{"compound": "Ru2NbTa", "space_group": "#123", "method": "MACE-MPA-0 (machine-learned potential)", "minimum optical phonon frequency ω_min at the Γ point (imaginary modes negative) [cm-1]": 74.56}
{"compound": "NiRuNbSi2", "space_group": "#119", "method": "PBEsol", "bulk modulus [GPa]": 217}
{"compound": "B4 ZnO", "system": "pressure: 4 GPa", "method": "PBE", "volume [Å3/atom]": 12.1, "observed": "ZnO (P63mc) at ambient pressure: volume 11.80 Å³/atom (diffraction)"}
{"compound": "α-NaFeO2-type BiKS2", "system": "at the lattice parameters of TlBiS2", "method": "PBEsol", "remark": "doubtful", "hole effective mass (harmonic mean over directions) [mₑ]": 1.665}
{"compound": "Na3VSe4", "space_group": "I-43m", "method": "LDA", "remark": "doubtful: it includes the strain energy of another functional's geometry", "formation enthalpy [eV per atom]": -0.86}
{"compound": "MgGeN2", "space_group": "R-3m", "method": "SevenNet-0 (machine-learned potential)", "Hill shear modulus [GPa]": 94.10, "polycrystalline Young's modulus (Hill) [GPa]": 241.8, "C11 [GPa]": 353.2, "C12 [GPa]": 136.1, "C13 [GPa]": 81.64, "C33 [GPa]": 379.1}
{"compound": "face-centered cubic Ag", "system": "+1.5% equibiaxial strain in (001)", "method": "revPBE", "remark": "doubtful: the k-mesh, or the interpolation on it, may be too coarse", "volume [Å3/atom]": 18.3, "observed": "unstrained Ag (Fm-3m): volume 16.87 Å³/atom (diffraction)"}
{"compound": "β-SrCN2", "space_group": "R-3m", "system": "+1.6% biaxial strain in the (0001) plane", "method": "LDA", "hole effective mass (harmonic mean over directions) [mₑ]": 0.841, "E_strained − E_unstrained [meV/atom]": 2.282, "mean biaxial stress (tension positive) [GPa]": 1.470}
{"compound": "rock salt MgO", "method": "PBEsol", "volume [Å3/atom]": 9.4, "observed": "volume 9.34 Å³/atom (diffraction)"}
{"compound": "Be", "space_group": "#194", "system": "pressure: 3 GPa", "method": "PET-OMAD-S (machine-learned potential)", "volume [Å3/atom]": 7.6, "observed": "Be (P63/mmc) at ambient pressure: volume 8.11 Å³/atom (diffraction)"}
{"compound": "alpha-Sn", "method": "AM05", "density of states within about 0.2 eV of the Fermi energy [states/eV per atom]": 0.065}
{"compound": "AlB2-type TaB2", "space_group": "P6/mmm", "system": "-2.4% uniaxial strain along [11-20]", "method": "r2SCAN", "electrical resistivity at 300 K [μΩ·cm]": 11.7, "observed": "unstrained TaB2 (P6/mmm): resistivity 33 μΩ cm (298 K)"}
{"compound": "zinc blende ZnS", "system": "(001) in-plane biaxial strain of +1.6%, no out-of-plane cell relaxation", "method": "revPBE+D3(BJ)", "electron effective mass m* [mₑ]": 0.18, "observed": "unstrained ZnS (zincblende, F-43m): electron mass 0.34 m_e (average mass at zone centre)"}
{"compound": "NbCo2Al", "space_group": "P4/mmm", "method": "PBEsol", "formation enthalpy [eV per atom]": -0.38}
{"compound": "hcp Y", "space_group": "P63/mmc", "method": "PBE", "bulk modulus [GPa]": 42, "observed": "bulk modulus 40 GPa (hcp, equation of state fit)"}
{"compound": "tetragonal PbTiO3", "space_group": "P4mm", "method": "PBEsol", "hole effective mass (harmonic mean over directions) [mₑ]": 0.469, "Hill shear modulus [GPa]": 46.88, "polycrystalline Young's modulus (Hill) [GPa]": 118.0, "C11 [GPa]": 250.2, "C12 [GPa]": 104.6, "observed": "Young's modulus 81 GPa (298 K), C11 235 GPa (single crystal, Brillouin scattering), C12 97 GPa (perovskite, 300 K, Brillouin scattering)"}